At the PET-OMat-S (machine-learned potential) level, trigonal ScInAl2N4 (P3m1, trigonal) shows a C44 of 66.87 GPa, a Voigt-Reuss-Hill Poisson ratio ν_VRH of 0.289, an isotropic aggregate V_P of 7.618 km s⁻¹, a S-wave velocity of the polycrystalline material of 4.149 km s⁻¹ and a Debye characteristic temperature from elastic data of 587.0 K. At the PBEsol level, Ti2V2C3N (R-3m) shows an E_form of -1.0 eV atom⁻¹. At the LDA level, C12H6N2O2S (P21/c) (at 6 GPa) shows an effective mass of electrons of 2.99 m_e. At the optPBE-vdW level, orthorhombic FeCdSi5 (Ama2, orthorhombic) shows a DOS near E_F (about ±0.4 eV) of 0.528 states/eV per atom. According to PBEsol, RbNaBa2P2 (P-4m2) has a Debye characteristic temperature from elastic data of 175.2 K. According to PET-OMat-S (machine-learned potential), orthorhombic TaCo6Ti5 (Cmmm, orthorhombic) has a mean atomic volume of 14 A^3/atom. At the r2SCAN level, triclinic Mg4ZnSSe4 (P1, triclinic) (uniaxial [001] strain of -1%) shows a hole effective mass (harmonic mean over directions) of 0.654 m_e, a strain energy E_s of 0.444 meV atom⁻¹ and a stress along the uniaxial loading direction (positive for tension) of -0.550 GPa. According to LDA, rhombohedral InGaSSe (R3m, rhombohedral) (+1.6% biaxial strain parallel to (0001)) has a mean atomic volume of 25 A^3/atom. According to HSE06+D3(BJ), monoclinic bismuth disulfide (C2/m, monoclinic) (uniaxial [001] strain of +1.6%) has a calculated energy gap of 1.8 eV. When unstrained BiS2 (C2/m) is measured, the optical gap is 1.1 eV (at an unstated temperature, by UV-Vis-NIR spectroscopy). According to r2SCAN, cubic TaZn7 (Fm-3m, cubic) (uniaxial [111] strain of +3%) has a lattice parameter a of 7.838 Å, a ρ of 8.817 g/cm^3, a mean NN distance of 2.737 Å, a minimum distance from Ta to its nearest neighbors of 2.737 Å, a largest Ta–ligand distance in the first coordination shell of 2.805 Å and an average strain perpendicular to the loading direction of -0.705 %. At the HSE06 level, tetragonal CeAu2Si2 (I4/mmm, tetragonal) (remark: doubtful: it includes the strain energy of another functional's geometry) shows an E_form of -0.6 eV atom⁻¹. At the PBEsol+DMFT level, trigonal TaVSSe3 (P3m1, trigonal) (in the TaSnSSe3 lattice) shows a calculated energy gap of 0.0 eV. According to SCAN+rVV10, monoclinic V8CrMo3 (C2/m, monoclinic) (+1% biaxial strain parallel to (100)) has a DOS near E_F (about ±0.4 eV) of 1.157 states/eV per atom. At the r2SCANh level, CClAs (I4mm) (at 1.5 GPa) shows a calculated energy gap of 3.3 eV. According to r2SCAN, monoclinic Ru3Co4Ni (Pm, monoclinic) has a total magnetic moment per atom of 1.0 μB/atom. According to HSE06, monoclinic CeBiO2Te (P2_1/m, monoclinic) has a maximum spin magnetic moment on a single atom of 0.960 Bohr magnetons.